* Hf2BiAs [No. 166]: DFT-r2SCAN volume 22.7 Å³/atom
* Mn2Fe2Co3 [No. 160]: DFT-PBEsol volume 10.5 Å³/atom
* CaSnCl6 [No. 148]: DFT-HSE06 volume 27.3 Å³/atom
* MgZr2Pt9 [No. 123], -1% biaxial strain in the (110) plane: DFT-HSE06 volume 15.6 Å³/atom
* Rb2GeBr2I2 [No. 139], -1% biaxial strain in the (001) plane: DFT-HSE06 volume 39.9 Å³/atom
* rock salt SnAs: DFT (LDA) volume 22.8 Å³/atom
* Ca4Ir2Co2AlGa [C2]: MACE-MPA-0 (machine-learned potential) volume 20.2 Å³/atom
* ordered In0.75Ga0.25N [No. 166], at 7.5 GPa: GFN1-xTB (tight binding) volume 12.7 Å³/atom
* In5GaP2As4 [No. 99], at 4.5 GPa: MACE-MPA-0 (machine-learned potential) volume 20.9 Å³/atom
* Ni3In2Bi [No. 191]: MACE-MPA-0 (machine-learned potential) volume 18.1 Å³/atom
* Sc2TaCo [No. 44], -1% biaxial strain in the (010) plane: DFT-r2SCAN volume 17.9 Å³/atom
* RhCuAl4 [No. 12]: PET-OMat-S (machine-learned potential) volume 14.3 Å³/atom
* ScIn4 [P21/m]: DFT-PBEsol volume 22.8 Å³/atom
* SrBa2YTe4 [No. 10]: r²SCAN+SOC volume 37.7 Å³/atom
* C5H4F2OS2 [No. 15]: SevenNet-0+D3(BJ) (machine-learned potential) volume 12.3 Å³/atom
* ScNiNS [No. 123]: mBEEF volume 13.1 Å³/atom
* TiMo2 [No. 227]: EAM (force field) volume 17.6 Å³/atom
* Ti3NbSi2 [No. 63]: DFT-PBEsol volume 15.3 Å³/atom
* Fe3Ni2 [R-3m]: DFT-HSE06 volume 12.2 Å³/atom
* MnSnNi6 [No. 123]: DFT-PBEsol volume 11.6 Å³/atom
* CuAs2O4 [No. 135], -1.5% biaxial strain in the (110) plane: r²SCAN+D3(BJ) volume 14.1 Å³/atom; vs observed: unstrained CuAs2O4 (P42/mbc): volume 14.65 Å³/atom (diffraction)
* InSb3Se2Te4 [No. 44]: PET-OMat-S (machine-learned potential) volume 30.6 Å³/atom
* Sr2YTaO6 [P21/c], at 12 GPa: DFT-r2SCAN volume 13.2 Å³/atom; vs observed: Sr2YTaO6 (P21/c) at ambient pressure: volume 14.04 Å³/atom (293 K, diffraction)
* KC2N2I [No. 12], +2% uniaxial strain along [010]: DFT-r2SCAN volume 25.2 Å³/atom